monoclinic TeO$_2$ [C2], 6 GPa | r²SCAN | volume per atom 13.6 A^3/atom [observed: TeO2 (P41212) at ambient pressure: volume = 14.66 Å³/atom (diffraction)]
monoclinic Ta$_6$O [C2/m], biaxial ε$_∥$ = +2.4%, (001) plane | r²SCAN | near-Fermi-level density of states (DOS, window half-width ≈ 0.2 eV) 0.481 states/eV per atom | strain energy per atom 18.18 meV atom⁻¹ | average in-plane normal stress (+ tensile, − compressive) 7.319 GPa
orthorhombic Ca$_2$MgCdO$_4$ [Cmmm] | HSE | calculated electronic band gap 3.40 eV
orthorhombic Sr$_2$Ru$_4$Ge$_2$AsP [Amm2], biaxial ε$_∥$ = +2%, (100) plane | MACE-MPA-0 (machine-learned potential) | min. optical phonon freq. at Γ (imag. as negative) 81.32 1/cm
monoclinic Ni$_3$CuPt$_2$ [C2/m] | r²SCAN | average distance d$_{avg}$ from Pt to the 12 nearest atoms 2.618 Å | average distance d$_{avg}$ from Cu to the 12 nearest atoms 2.606 Å
rhombohedral KCa$_2$InBr$_6$ [R3] | B1WC | calculated smallest valence-to-conduction band gap at the same k-point 4.373 eV
cubic RbKNaBi [F$\bar{4}$3m] | PBE0 | calculated smallest valence-to-conduction band gap at the same k-point 1.158 eV
tetragonal K$_2$CdSiO$_4$ [I$\bar{4}$] | MACE-MPA-0 (machine-learned potential) (remark: doubtful: it relaxed to a cell whose proportions differ from the given one's by over 8%) | G$_{Hill}$ 20.21 GPa | polycrystalline Young's modulus (Hill) 53.95 GPa | elastic tensor component C$_{11}$ 110.7 GPa | elastic tensor component C$_{12}$ 27.27 GPa | elastic tensor component C$_{13}$ 48.85 GPa | elastic tensor component C$_{33}$ 50.75 GPa
monoclinic Pb$_3$Sn$_3$Se$_2$Te$_4$ [C2/m], biaxial ε$_∥$ = -1.5%, (010) plane | r²SCAN | min. optical phonon freq. at Γ (imag. as negative) -44.00 1/cm
AgMgZnGaS4 [I-4] | DFT-LDA | volume per atom 20.3 A^3/atom
tetragonal YGaO$_2$S [P4mm] | TM | electron band mass 0.26 m_0
Ag3PdNi [P2/m], at 16 GPa | r²SCAN (remark: doubtful) | volume per atom 14.0 A^3/atom
LaCuSi [P63/mmc], -4.5% uniaxial strain along [11-20] | PET-OMat-S (machine-learned potential) | strain energy per atom 14.13 meV atom⁻¹ | tension-positive uniaxial stress -4.257 GPa
tetragonal MnAgZnIn [P4mm] | r²SCAN (remark: doubtful) | near-Fermi-level density of states (DOS, window half-width ≈ 0.2 eV) 0.372 states/eV per atom | spin polarization around the Fermi energy -36.52 %
tetragonal WMoPt$_2$ [P4/mmm], fixed WMoRh$_2$ cell | SOGGA (remark: without LO-TO splitting) | maximum zone-center phonon frequency (no LO-TO splitting) 254 1/cm
KAsS2 [P-3m1] | BEEF-vdW | Debye temperature Θ$_D$ from the average sound velocity 338.4 K
rhombohedral CaGa$_2$Bi$_2$O$_7$ [R32] | r²SCAN | min. optical phonon freq. at Γ (imag. as negative) -51.65 1/cm | direction-averaged optical dielectric constant 3.749 | long-wavelength index of refraction (isotropic average) 1.936 | n$_e$ − n$_o$ -0.171
rhombohedral In$_4$PSb$_3$ [R3m] | r²SCAN | lattice parameter a 4.523 Å | c 44.38 Å | ρ 5.420 g/cm³ | mean NN distance 2.729 Å
trigonal Hf$_2$ZrS$_6$ [P$\bar{3}$1m] | HSE06+D3(BJ) | calculated electronic band gap 1.77 eV
alpha-quartz SiO$_2$, shear strain of +2.25% between the [1$\bar{1}$00] and [0001] directions | non-SCC DFTB (tight binding) | strain energy per atom 0.958 meV atom⁻¹ | shear stress σ$_s$ 1.128 GPa
orthorhombic AuF$_2$ [Cmce] | vdW-DF2 | volume per atom 16.9 A^3/atom
tetragonal La$_2$Ni$_3$P$_4$ [P$\bar{4}$m2] | HSE (remark: doubtful: it includes the strain energy of another functional's geometry) | ΔE$_f$ -1.12 eV/atom
tetragonal Ti$_3$Pd$_5$ [P4/mmm], biaxial ε$_∥$ = +0.8%, (110) plane | PET-MAD-S 1.6 (machine-learned potential) | volume per atom 15.6 A^3/atom
CeMg2Si2-type BaPd$_2$As$_2$ | GGA-PBEsol | bulk resistivity at room temperature 40.6 micro-ohm cm
Be5Cu [F-43m] | MACE-MPA-0 (machine-learned potential) | ΔE$_f$ -0.07 eV/atom
monoclinic ScPb [P2$_1$/m] | r²SCAN | calculated electronic band gap 0.00 eV
tetragonal CaRuO$_4$ [I4$_1$/a], biaxial ε$_∥$ = +1%, (001) plane | vdW-DF-cx (remark: doubtful: the gap is so narrow that the bands may be crossed or inverted) | calculated smallest valence-to-conduction band gap at the same k-point 0.229 eV
orthorhombic WCoPt [Imm2], uniaxial [010] strain of +1% | HSE | volume per atom 13.5 A^3/atom
K2MgSnTe4 [I-42m] | HSE (remark: without LO-TO splitting) | maximum zone-center phonon frequency (no LO-TO splitting) 252 1/cm
orthorhombic LaNdRh$_4$Pt$_6$ [Immm] | GGA-PBEsol | total magnetic moment per atom 0.24 Bohr magnetons per atom
monoclinic CdInGaSe$_2$Te$_2$ [C2], 4 GPa | r²SCAN | volume per atom 28.4 A^3/atom
tetragonal Cu$_2$InGaTe$_4$ [I$\bar{4}$] | r²SCAN (remark: doubtful) | static relative permittivity 12.5